Simulation summary

Sc2Al (P63/mmc) by BEEF-vdW, with its ensemble's spread → E$_{form}$ -0.4 eV atom⁻¹
BiClO$_{2}$Pb (Cmcm) by HSE06+D3 → volume 19 Å³ per atom; vs measured: volume = 19.49 Å³/atom (diffraction)
antifluorite magnesium plumbide by vdW-DF3-opt2 → G$_{iso}$ 24.1 GPa, Young's modulus of a randomly oriented polycrystal 59.3 GPa, ν$_{iso}$ 0.229, elastic stiffness c11 62.8 GPa, elastic stiffness c12 23.3 GPa, elastic stiffness c13 23.3 GPa; vs measured: shear modulus = 28.3 GPa, Young's modulus = 68.2 GPa, Poisson's ratio = 0.21, C11 = 71.7 GPa, C12 = 22.1 GPa
B20 rhenium monosilicide by MACE-MPA-0 (a learned potential that was trained on PBE), at its own relaxed structure and not DFT's → E$_{form}$ -0.3 eV atom⁻¹; vs measured: formation enthalpy = -10.2 kcal/mol (cubic)
cubic BaTiO3 (Pm-3m) by vdW-DF-cx → calculated band-gap energy 1.8 eV; vs measured: band gap = 3.41 eV (thermal gap from high-temperature equilibrium conductivity (above 600 C), conductivity minimum vs PO2)
2H-molybdenum diselenide (P6$_{3}$/mmc) by revTPSS → compression modulus 33 GPa; vs measured: bulk modulus = 45.7 GPa (2H, high-pressure X-ray diffraction)
aluminum triiodide (AlI$_{3}$) (P2$_{1}$/c) by r2SCAN → cohesive energy 2.61 eV atom⁻¹; vs measured: cohesive energy = 209 kcal/mol (298 K)
double perovskite barium magnesium tungstate by PBE → E$_{form}$ -2.7 eV atom⁻¹
β-beryllium iodide by PBE (remark: it relaxed far from the starting structure) → volume 39 Å³ per atom; vs measured: volume = 33.01 Å³/atom (diffraction)
CsCl-type RuZr by rVV10 → lattice parameter a 3.295 Å; vs measured: a = 3.25 Å (diffraction)
cubic perovskite potassium nickel trifluoride by r2SCAN+D4 → lattice parameter a 4.000 Å; vs measured: a = 4.012 Å (cubic perovskite, X-ray diffraction)
tungsten tetrachloride (WCl$_{4}$) (C2/m) by r2SCAN+rVV10 → volume 23 Å³ per atom
millerite (nickel monosulfide) (R3m) by RPBE → net spin moment 0.0 Bohr magnetons per atom
Nb4AlC3 (P63/mmc) by r2SCANh → compression modulus 233 GPa
tetragonal diiron boride by HSEsol → spin magnetic moment of Fe 2.75 μ_B; vs measured: ordered moment = 1.9 μB (tetragonal CuAl2-type, for Fe)
Bi2Mo2O9 (P21/c) by PBE → highest Γ phonon frequency (with NAC) 901 1/cm
hexagonal yttrium indium oxide (P6$_{3}$cm) by B3LYP → static dielectric constant ε$_{0}$ 13; vs measured: static permittivity = 10 (hexagonal, 298 K, impedance analysis)
thallium bismuth sulfide (TlBiS$_{2}$) (R-3m) by r2SCAN0 → E$_{form}$ -0.5 eV atom⁻¹
B2 AlPd (Pm-3m) by HSEsol → volume 14 Å³ per atom
spinel trinickel tetrasulfide by LDA → E$_{form}$ -0.5 eV atom⁻¹; vs measured: formation enthalpy = -301.11 kJ/mol (298 K)
aluminum antimonide (AlSb) by OFR2 → lattice parameter a 6.144 Å; vs measured: a = 6.136 Å (sphalerite, 298 K)
monazite-type lead chromate by r2SCAN0 → calculated band-gap energy 3.9 eV; vs measured: band gap = 2.3 eV (monazite, monoclinic P21/n, optical absorption)
GaBr3 (P21/c) by LDA → lattice parameter a 8.583 Å, b-axis length 5.358 Å, c-axis lattice parameter 10.546 Å, lattice angle β 107.53 deg
thulium nickel borocarbide (TmNi2B2C) (I4/mmm, tetragonal) by LDA → E$_{form}$ -0.6 eV atom⁻¹